- orthorhombic Na2HgOBr2 (#63): HSE computed smallest direct gap 4.12 eV, computed band-gap energy (incl. SOC) 3.89 eV, computed smallest direct gap including spin–orbit coupling (SOC) 4.05 eV
- triclinic C8H10Cl3PTi (#2): HSE computed smallest direct gap 3.18 eV, computed band-gap energy (incl. SOC) 3.16 eV
- triclinic C27H26O5S (#1): HSE computed smallest direct gap 4.65 eV, computed band-gap energy (incl. SOC) 4.59 eV
- monoclinic GaAl2N3 (gallium aluminum nitride) (#9): GW (G₀W₀@r2SCAN) computed smallest direct gap 5.20 eV, quasiparticle renormalization factor Z at the VBM 0.79, quasiparticle renormalization factor Z at the CBM 0.83, computed band-gap energy (incl. SOC) 5.20 eV, computed smallest direct gap including spin–orbit coupling (SOC) 5.20 eV [experiment: GaAl2N3 (alloy, P63mc): band gap = 4.87 eV (film, optical transmittance and reflectance)]
- monoclinic Tl2Pu2TiS6 (thallium plutonium titanium sulfide) (#12): HSE computed smallest direct gap 1.47 eV
- KLaGeSe4 (P21): r2SCAN+rVV10 computed smallest direct gap 2.06 eV
- monoclinic Rb5P4 (rubidium phosphide) (#12): HSE computed smallest direct gap 0.87 eV
- indium vanadate-I: GW (G₀W₀@r2SCAN) computed smallest direct gap 5.36 eV, quasiparticle renormalization factor Z at the VBM 0.74, quasiparticle renormalization factor Z at the CBM 0.75, computed band-gap energy (incl. SOC) 5.24 eV, computed smallest direct gap including spin–orbit coupling (SOC) 5.36 eV
- orthorhombic TlLa2SbO7 (#74): r²SCAN computed smallest direct gap 1.93 eV, computed band-gap energy (incl. SOC) 1.92 eV
- monoclinic copper selenite (#11): HSE computed smallest direct gap 3.56 eV
- monoclinic C8HN4O2Rb (#14): HSE computed smallest direct gap 2.38 eV, computed band-gap energy (incl. SOC) 2.21 eV
- Cs2TlAs (Amm2): HSE computed smallest direct gap 0.69 eV, computed band-gap energy (incl. SOC) 0.59 eV, computed smallest direct gap including spin–orbit coupling (SOC) 0.62 eV
- trigonal KAu3Te2 (potassium gold telluride) (#164): r2SCAN+rVV10 computed smallest direct gap 1.54 eV, computed band-gap energy (incl. SOC) 0.59 eV
- monoclinic Ho5O4(TeO3)2Cl3 (#12): HSE (remark: 4f levels left out) computed smallest direct gap 4.91 eV, computed band-gap energy (incl. SOC) 4.89 eV, computed smallest direct gap including spin–orbit coupling (SOC) 4.89 eV
- monoclinic Na2Li3IrO6 (sodium lithium iridium oxide) (#12): HSE computed smallest direct gap 0.69 eV
- rhombohedral AuRhSe2 (gold rhodium selenide) (#166): HSE computed smallest direct gap 1.98 eV, computed band-gap energy (incl. SOC) 0.61 eV, computed smallest direct gap including spin–orbit coupling (SOC) 1.89 eV
- C20H10N4O4 (Cmce): HSE computed smallest direct gap 2.51 eV, computed band-gap energy (incl. SOC) 2.51 eV
- monoclinic C13H16N2O9 (#4): HSE computed smallest direct gap 4.77 eV, computed band-gap energy (incl. SOC) 4.77 eV
- Ca2ZnMoO6 (R3): HSE computed smallest direct gap 3.89 eV, computed band-gap energy (incl. SOC) 3.87 eV
- orthorhombic Na2NiVF7 (sodium nickel vanadium fluoride) (#74): HSE computed smallest direct gap 3.64 eV
- monoclinic SrSn2F6 (strontium tin fluoride) (#15): HSE computed smallest direct gap 4.61 eV, computed band-gap energy (incl. SOC) 4.48 eV, computed smallest direct gap including spin–orbit coupling (SOC) 4.59 eV
- triclinic Li2AgZnF6 (lithium silver zinc fluoride) (#1): HSE computed smallest direct gap 2.96 eV
- monoclinic LiGaI3 (lithium gallium iodide) (#11): HSE computed smallest direct gap 3.31 eV, computed band-gap energy (incl. SOC) 3.10 eV, computed smallest direct gap including spin–orbit coupling (SOC) 3.20 eV
- hexagonal Ba3GaN3 (barium gallium nitride) (#176): HSE computed smallest direct gap 1.28 eV, computed band-gap energy (incl. SOC) 1.17 eV